DFT results

2H-WSe₂ ((0001) plane strained biaxially by +1.2%) was studied in GFN1-xTB (tight binding) (remark: without LO-TO splitting), where its top optical phonon equals 306 cm⁻¹. Experimentally, unstrained WSe2 (P63/mmc) has a highest zone-centre phonon of 310 cm⁻¹ (resonant Raman scattering).
half-Heusler BiPtLu was studied in r2SCAN meta-GGA (remark: without LO-TO splitting), where its top optical phonon equals 127 cm⁻¹.